DFT results

K2Pb2Te3 in Pnma
functional: r2SCAN+rVV10
mass density: 5.52 g/cm^3
energy relative to the most stable decomposition products: 22 meV per atom
cohesive energy: 3.00 eV/atom

TaGe2 in P6222, (11-21) surface
functional: the study of adsorption in BEEF-vdW (on RPBE's structures)
σ_BEEF-vdW(ΔE_ads(O)): 0.23 eV

Au12 Ga7 La2 in P-3
functional: r2SCAN
calculated bandgap energy: 0.00 eV

Ca1 Cu8 Ir8 O48 Sr15 in I-4
functional: r2SCAN+U
maximum local magnetic moment: 1.12 μ_B
saturation magnetization: 0.00 T
ferromagnetic stabilization energy relative to the lowest competing magnetic order: -31 meV per magnetic atom

Pd1 Pt2 Si1(112) surface in Cmcm
functional: r2SCAN
H2O adsorption energy ΔE_ads in the molecular state from r2SCAN: -0.44 eV

Ag1 In1 Mg2 S4 in Cm
functional: r2SCAN+rVV10
mean atomic volume: 23.3 A^3/atom

Ir1 Na2 O3 in C2/m, point defect v_O×
functional: r2SCAN
vacancy-induced change in total magnetic moment: 0.04 μ_B

HfZrN2 in R-3m, (10-14) surface
functional: r2SCAN
oxygen adsorption energy calculated with the r²SCAN functional: -1.234 eV

NaLa16Cu15Sb32 in I-42m
functional: r2SCAN
calculated bandgap energy: 0.00 eV

AgBS2 in I-42d, Zn on B's site
functional: the study of a defect (r2SCAN, against HSE06's band edges)
E_f(defect) at EF = (EV + EC)/2 for the most favorable chemical potentials: -0.11 eV

Ga1 Hf1 Rh1(30-32) surface in P-62m
functional: r2SCAN
work function φ: 4.19 eV

C1 Sc3 in P-3m1
functional: r2SCAN
formation energy from the elements: -0.41 eV/atom

Ga2 O7 Si2 in C2/c
functional: derived from HSE06, and from the study of self-trapping (r2SCAN, with the carrier's self-interaction removed), with any spin-orbit correction
calculated bandgap with any SOC correction, minus the depth of the hole polaron level: 3.55 eV

Zr3MoN6 in Cmc21
functional: HSE06
calculated bandgap energy: 2.47 eV

Ir2 Sr13 in P-1
functional: r2SCAN
mass density: 3.45 g/cm^3
energy relative to the most stable decomposition products: 11 meV per atom
cohesive energy: 2.64 eV/atom
electronic density of states at the Fermi level N(EF): 0.73 per eV per atom

heterosite FePO4
functional: r2SCAN+U
bulk elastic modulus: 61 GPa
experiment: FePO4 (P3121): bulk modulus 24.2 GPa (high-pressure neutron powder diffraction)

As1 Hf1 Mn1 in Pnma
functional: r2SCAN
formation energy from the elements: -0.76 eV/atom

Co1 Sc2 in I4/mcm
functional: r2SCAN
mean atomic volume: 18.7 A^3/atom
experiment: volume 19.04 Å³/atom (diffraction)

Al2 Ga1 P3 in Cc
functional: HSE06 with spin-orbit coupling where it matters, averaged at 300 K, over all directions
average hole effective mass (HSE06): 0.61 m_0

Ba9 H1 In4 in I4/m
functional: r2SCAN+rVV10
shear elastic modulus: 8 GPa
Young's modulus: 22 GPa

Ge1 Pt1 Sc2 in P21/m, point defect H_i
functional: r2SCAN
Eb of one added H atom: 0.02 eV
volume occupied by a single inserted H atom: 4.1 Å3
H-induced change in net cell magnetic moment (one atom added): 0.00 μ_B

Ca1 O2 Zn1(101) surface in Pnma
functional: r2SCAN
IP: 4.64 eV

Ag2CdSiTeSe3 in Cm, interstitial N
functional: r2SCAN+rVV10, against HSE06's band edges
depth of the donor charge transition level from the CBM: 1.06 eV
acceptor ionisation energy (EA − EV): 0.60 eV
deepest defect level measured from the nearest band edge: 0.60 eV

LaNi3B in Imma
functional: r2SCAN
elongation of the Wulff polyhedron: 1.17
flatness of the equilibrium crystal shape: 1.142
area fraction of the dominant facet family in the Wulff shape: 31 %
⟨γ⟩_Wulff: 1.62 J/m²
formation energy of a 5-nanometer particle: -0.248 eV/atom
sphericity of the Wulff shape: 0.94